Calculated properties

Q: What does r²SCAN give for Hf2TaS5Te (P3m1) (remark: doubtful: it includes the strain energy of another functional's geometry)?
A: The enthalpy of formation is -1.42 eV/atom.

Q: What does r²SCAN give for Sn4Pt (Ccce, #68) (under uniaxial strain of +0.5% in the [100] direction)?
A: The mean atomic volume is 24.0 Å³ per atom.
In the lab, unstrained Sn4Pt (Ccce) shows a volume of 23.39 Å³/atom (diffraction).

Task: estimate the r²SCAN result for Pd3Zr (Pm-3m, #221) (lattice parameters set to YPd3 values).
Answer: average nearest-neighbor distance 2.899 angstrom and mean bond length between the Zr site and its 12 nearest neighbours 2.899 angstrom

Task: estimate the LDA (VWN) result for 3R-MoSe2.
Answer: electron effective mass 0.56 m_e
Experiment gives MoSe2 (1H monolayer, P63/mmc) an electron mass of 0.8 m_e (monolayer, temperature dependence of Shubnikov-de Haas oscillation amplitude).

Q: What does rev-vdW-DF2 give for MoCu2Te4 (I-42m, #121) (remark: doubtful: the gap is so narrow that the bands may be inverted)?
A: The electron effective mass is 0.59 m_e.

Task: estimate the GGA-PBEsol result for Pt2Rh3Fe2 (C2/m, #12) (remark: not the ground state).
Answer: near-Fermi-level density of states (DOS, window half-width ≈ 0.2 eV) 1.230 states/eV per atom, spin polarization around the Fermi energy 1.12 % and largest single-site spin moment (m_max) 2.929 Bohr magnetons

Q: What does GGA-PBEsol give for LaMn2Al5 (I4/mmm) (on the lattice of HfMn2Al5)?
A: The near-Fermi-level density of states (DOS, window half-width ≈ 0.4 eV) is 0.580 states/eV per atom and the largest single-site spin moment (m_max) is 1.962 Bohr magnetons.

Q: What does r2SCAN+rVV10 give for SnPbO3 (C2/m, #12) (-0.75% (001) biaxial strain)?
A: The mean atomic volume is 15.1 Å³ per atom.
Experimentally, unstrained SnPbO3 (Fd-3m) has a volume of 15.39 Å³/atom (diffraction).

Q: What does GGA-PBEsol give for Cd3SbI3 (Pm, #6) (remark: without LO-TO splitting)?
A: The highest optical phonon frequency at Γ is 200 cm⁻¹.

Task: estimate the PET-OMat-S (machine-learned potential) result for ZrSiS4 (I41/amd).
Answer: mean atomic volume 21.6 Å³ per atom

Q: What does GGA-PBEsol give for BiCrS2 (C2/m, #12) (remark: doubtful: it relaxed to a cell whose proportions differ from the given one's by over 8%)?
A: The calculated energy band gap is 0.00 eV.

Task: estimate the HSE06+D3 result for C3H5N9 (P-1, #2) (-2% (001) biaxial strain).
Answer: largest N–ligand distance in the first coordination shell 1.438 angstrom and strain along the (001) plane normal 1.980 %

Task: estimate the M06-2X result for GaAl3Cd2S8 (C2, #5).
Answer: calculated direct gap Eg,dir 6.299 eV

Task: estimate the rev-vdW-DF2 result for HfS3 (P21/m, #11).
Answer: electron effective mass 0.64 m_e

Q: What does r²SCAN give for InAlS3 (P63/mmc)?
A: The hole eff. mass (directional harmonic avg.) is 0.880 m_e.

Task: estimate the r²SCAN result for Ga2MgSe2S2 (C2, #5) (lattice parameters set to MgAl2Se2S2 values).
Answer: electron effective mass 0.21 m_e

Task: estimate the HSE result for Na4ZnMgSi2Se8 (Amm2, #38) (at 1 GPa).
Answer: mean atomic volume 26.2 Å³ per atom

Q: What does BEEF-vdW give for Ti2CrIr2CuGa2 (P-4m2) (P-4m2 order with 100% unlike pairs)?
A: The near-Fermi-level density of states (DOS, window half-width ≈ 0.4 eV) is 0.505 states/eV per atom, the spin polarization around the Fermi energy is -32.60 % and the largest single-site spin moment (m_max) is 1.748 Bohr magnetons.

Q: What does HSE give for rhombohedral BN (+4.5% shear deformation between [1-100] and [11-20]) (remark: doubtful)?
A: The hole eff. mass (directional harmonic avg.) is 0.882 m_e.

Task: estimate the r2SCAN+D3(BJ) result for Hf5S6Te4 (P3m1, #156).
Answer: mean atomic volume 25.5 Å³ per atom

Task: estimate the LAK result for CrSrO4 (Pnma, #62).
Answer: calculated energy band gap 2.95 eV
As measured, CrSrO4 (P21/c) has a band gap of 2.44 eV (powder, UV-visible diffuse reflectance).

Task: estimate the HSE result for Rb4Al5In (Imm2) (+2% biaxial strain in the (001) plane).
Answer: calculated direct gap Eg,dir 0.641 eV

Q: What does PET-MAD-S 1.6 (machine-learned potential) give for Sc4PAsBi2 (Imma, #74) (C2/m chemical order, 46% hetero-pairs)?
A: The ΔE relative to the P2/m ordered structure (46% unlike pairs) is 7.754 meV/atom.

Q: What does r²SCAN give for Ag2Cu5 (I4/mmm) (started as Immm) (remark: doubtful)?
A: The unit-cell edge length c is 23.46 angstrom.

Q: What does PBEsol+DMFT give for NiPt5P (P4/mmm, #123)?
A: The calculated energy band gap is 0.00 eV.

Task: estimate the PET-OMat-S (machine-learned potential) result for Mo2NbTiO6 (R3, #146) (remark: doubtful: it relaxed to a cell whose proportions differ from the given one's by over 8%).
Answer: C44 108.9 GPa, Poisson's ratio νH in the Hill approximation 0.413, longitudinal sound velocity vl (polycrystalline) 6.296 km s⁻¹, polycrystalline shear wave velocity 2.425 km s⁻¹ and elastic Debye temperature θD 359.8 K

Task: estimate the WC result for SrPbSn2O6 (I-42m) (+3% biaxial strain in the (100) plane).
Answer: hole eff. mass (directional harmonic avg.) 1.171 m_e

Q: What does PET-OMat-S (machine-learned potential) give for CrMo2W2N5 (P3m1, #156)?
A: The enthalpy of formation is -0.37 eV/atom.

Task: estimate the GGA-PBEsol result for SmScSi (I4/mmm) (+1.2% biaxial strain in the (100) plane).
Answer: net spin moment 2.02 μ_B/atom

Q: What does HSE give for Na2Nb2Se3Te (P3m1)?
A: The electron effective mass is 0.51 m_e.

Task: estimate the PET-OMat-S (machine-learned potential) result for Pd5CoFe (R3m, #160).
Answer: minimum optical phonon frequency ω_min at the Γ point (imaginary modes negative) 43.94 cm⁻¹

Task: estimate the r²SCAN result for Cd7STe6 (R3m, #160) (-0.5% (0001) biaxial strain).
Answer: mean atomic volume 33.6 Å³ per atom